- (010)-oriented Ta2Se3 surface (P21/m, #11), 10.1 Å thick: HSE12 electron affinity 4.22 eV
- SrMg6Al2 (P4/mmm, #123): PBEsol volume 24.0 Å³ per atom
- Au2Sb (P63/mmc), (0001) surface, 4.3 Å film: PET-OMat-S (machine-learned potential) surface energy 0.93 J/m²
- Hf3Zr3C2N4 (P3m1, #156), neutral Zr vacancy (V_Zr) (site 1 of 3), 36-site supercell: PBEsol density of states within about 0.4 eV of the Fermi level 0.246 states/eV per atom
- K2NiF4 (I4/mmm), (001) surface, 13.0 Å film: HSE06 (remark: not the ground state) magnetic moment 0.29 μB per atom
- IrGe4 (P3121, #152), Ta dopant on a Ge site (Ta_Ge) (site 2 of 3), sublattice concentration 1/24: r2SCAN+D3(BJ) density of states within about 0.4 eV of the Fermi level 0.210 states/eV per atom
- Zr3Ni8Al (Cm, #8), Nb dopant on a Zr site (Nb_Zr) (next to 1 Al, 12 Ni and 3 Zr), sublattice concentration 1/9: r2SCAN substitution energy 0.97 eV
- (100)-oriented In3BiSe surface (P21/m, #11), 13.0 Å thick: PBEsol work function 4.52 eV
- cubic CaGeO3 perovskite: PBEsol volume 10.4 Å³ per atom; vs experiment: CaGeO3 (Pnma): volume = 10.32 Å³/atom (diffraction)
- (11-20)-oriented LaAuZnAs2 surface (P3m1, #156), 8.6 Å thick: vdW-DF3-opt1 electron affinity 3.47 eV
- (10-11)-oriented D019 Fe3Ge surface (P63/mmc, #194), 9.0 Å thick: r2SCAN density of states within about 0.2 eV of the Fermi level 0.596 states/eV per atom, spin polarisation near the Fermi level -34.13 %, largest spin moment on one atom 2.956 μB
- FeB (P-6m2, #187): r2SCAN density of states within about 0.4 eV of the Fermi level 0.428 states/eV per atom
- Rh2CuGe (Fm-3m, #225), neutral Ge vacancy (V_Ge), 32-atom cell, μi = μi(pure element): OFR2 (remark: doubtful: it includes the strain energy of another functional's geometry) formation energy 3.38 eV
- NaCl-type InTe, Pt dopant on an In site (Pt_In), sublattice concentration 1/16: vdW-DF-C09 density of states within about 0.4 eV of the Fermi level 0.429 states/eV per atom
- (110)-oriented Hf5Pd3 surface (P4/mmm, #123), 4.6 Å thick: r2SCAN mean distance to the nearest neighbour 2.678 Å, distance between the film's outermost nuclei 2.371 Å, shortest distance between two atoms 2.654 Å
- VCr4Mo2 (C2/m, #12): MACE-MPA-0 (machine-learned potential) energy of mixing from VMo6 and VCr6 in the R-3m structure 53.30 meV/atom
- K4H3Cl (Cmmm, #65), S dopant on a Cl site (S_Cl), sublattice concentration 1/8: HLE17 net spin moment of the cell 1 μB
- Nb3WC4 (Fmm2, #42): PBEsol density of states within about 0.4 eV of the Fermi level 0.615 states/eV per atom, energy of mixing from WC and NbC in the P-6m2 structure 7.900 meV/atom
- Ba2ZnSn (P21/m), (010) surface, 12.0 Å film: r2SCAN surface energy 0.57 J/m²
- LiBi (P4/mmm, #123): PBEsol density of states within about 0.4 eV of the Fermi level 0.329 states/eV per atom
- (100)-oriented VMoRu surface (P4/nmm, #129), 6.0 Å thick: PET-OMat-S (machine-learned potential) surface energy 2.76 J/m²
- (11-20)-oriented Li2Nb2Se3S surface (P3m1, #156), 6.9 Å thick: r2SCAN ionization energy 4.17 eV
- Sc4TiIn5 (P4/mmm, #123): PET-OMat-S (machine-learned potential) volume 21.8 Å³ per atom
- CsNa2As (Pmmn, #59), Cd dopant on a Na site (Cd_Na), sublattice concentration 1/16: PBEsol (remark: doubtful) net spin moment of the cell 0.251 μB, largest spin moment on one atom 0.025 μB
- (100)-oriented TiPt3 surface (I4/mmm, #139), 7.8 Å thick: HSE06 work function 4.74 eV; vs experiment: TiPt3 (Pm-3m): work function = 5.02 eV (single crystal, (111) face, ultraviolet photoelectron spectroscopy)
- HfAsO4F (C2/m), Cl substituting for O (site 1 of 3), 1 in 16: HSE06 substitution energy 3.21 eV
- K2SrPbGe2O7 (P3, #143): PBEsol (remark: doubtful) electron effective mass 3.63 electron masses
- NbW (P4/nmm, #129): r2SCAN lattice constant a 3.214 Å, lattice constant c 6.507 Å, density 13.67 g/cm³, mean distance to the nearest neighbour 2.774 Å, shortest distance between two atoms 2.748 Å
- InSnI3 (C2/m, #12): HSE06 shortest distance between two atoms 2.979 Å
- Mn3Ga (P63/mmc, #194): HSE06 (remark: not the ground state; doubtful: the cells may be in different spin or electronic states, so their differences needn't come from the stated change) magnetic moment 2.48 μB per atom; vs experiment: Mn3Ga (tetragonal D0_22, I4/mmm): saturation moment per atom = 0.25 μB (approximate value)
- ordered Zr1.75Ti0.25O (P3m1, #156): SevenNet-l3i5 (machine-learned potential) (remark: doubtful: it relaxed to a cell whose proportions differ from the given one's by over 8%) shear modulus (Hill average) 43.13 GPa, Young's modulus (Hill average) 119.5 GPa, highest zone-centre vibration of the computed cell 492.7 cm⁻¹, energy of mixing from Ti2O and Zr2O in the P-3m1 structure -10.88 meV/atom, Poisson's ratio (Hill average) 0.386, longitudinal speed of sound in a polycrystal 5.868 km/s
- K2IrO4 (C2/m), (001) surface, 5.8 Å film: r2SCAN surface energy 0.43 J/m²